{"formula": "Ta4Os2NiPdSn4", "sg": "I-4", "xc": "HSEsol", "volume [Å³ per atom]": 19}
{"formula": "Cs5AuO2S", "sg": "P4/mmm", "xc": "HSE06", "volume [Å³ per atom]": 37}
{"formula": "CoNi3", "sg": "I4/mmm", "xc": "PBEsol", "volume [Å³ per atom]": 10}
{"formula": "C14H10N4O4", "sg": "P-1", "case": "-2.4% uniaxial strain along [100]", "measured": "unstrained C14H10N4O4 (P-1): volume = 10.53 Å³/atom (298 K, diffraction)", "xc": "rVV10", "volume [Å³ per atom]": 10}
{"formula": "silver tantalate", "sg": "C2/m", "measured": "AgTaO3 (R3c): volume = 12.10 Å³/atom (diffraction)", "xc": "PET-OMAD-S+D3(BJ) (machine-learned potential)", "volume [Å³ per atom]": 13}
{"formula": "La2GaO2", "sg": "I4/mmm", "xc": "HSE06", "volume [Å³ per atom]": 23}
{"formula": "NbW2Mo4", "sg": "C2/m", "case": "+0.8% strain applied along the [001] axis", "xc": "PET-MAD-S 1.6 (machine-learned potential)", "volume [Å³ per atom]": 16}
{"formula": "ZrTi2N3", "sg": "I4/mmm", "case": "-2.25% strain applied along the [110] axis", "xc": "PET-OMAD-S (machine-learned potential)", "volume [Å³ per atom]": 10}
{"formula": "YReNi4", "sg": "F-43m", "xc": "MACE-MPA-0 (machine-learned potential)", "volume [Å³ per atom]": 14}
{"formula": "TaWRh4Ni2", "sg": "Amm2", "xc": "PBEsol", "volume [Å³ per atom]": 13}
{"formula": "SnGeS4", "sg": "P-42c", "xc": "r2SCAN", "volume [Å³ per atom]": 25}
{"formula": "Y4CGa2", "sg": "I4/mmm", "xc": "mBEEF", "volume [Å³ per atom]": 24}
{"formula": "Ti2CrPt", "sg": "Ama2", "xc": "MACE-MPA-0 (machine-learned potential)", "remark": "not the ground state", "volume [Å³ per atom]": 15}
{"formula": "PtPd2Al", "sg": "Fmmm", "xc": "PBEsol", "volume [Å³ per atom]": 14}
{"formula": "CaMg2Hg3O6", "sg": "C2/m", "xc": "MACE-MPA-0 (machine-learned potential)", "volume [Å³ per atom]": 15}
{"formula": "Cd4Sb2S", "sg": "I4/mmm", "xc": "WC", "volume [Å³ per atom]": 27}
{"formula": "KAlTe2", "sg": "P42/m", "case": "+1.5% biaxial strain in the (001) plane", "xc": "MACE-MPA-0+D3(BJ) (machine-learned potential)", "volume [Å³ per atom]": 46}
{"formula": "TiCo", "sg": "Pnma", "xc": "MACE-MPA-0 (machine-learned potential)", "volume [Å³ per atom]": 13}
{"formula": "Pb2CdZnSe4", "sg": "Pm", "xc": "HSE06", "volume [Å³ per atom]": 32}
{"formula": "HgGaCl4", "sg": "P-1", "xc": "rev-vdW-DF2", "volume [Å³ per atom]": 27}
{"formula": "YCu2BiO2Se2", "sg": "Cmm2", "case": "Cmm2-ordered", "xc": "r2SCAN", "volume [Å³ per atom]": 17}
{"formula": "BeHg4S5", "sg": "R3m", "xc": "PET-OMat-S (machine-learned potential)", "volume [Å³ per atom]": 24}
{"formula": "IrNiSi", "sg": "P4/nmm", "case": "at 6 GPa", "xc": "r2SCAN", "volume [Å³ per atom]": 12}
{"formula": "Al3B3N4Sb2", "sg": "P3m1", "xc": "rev-vdW-DF2", "volume [Å³ per atom]": 12}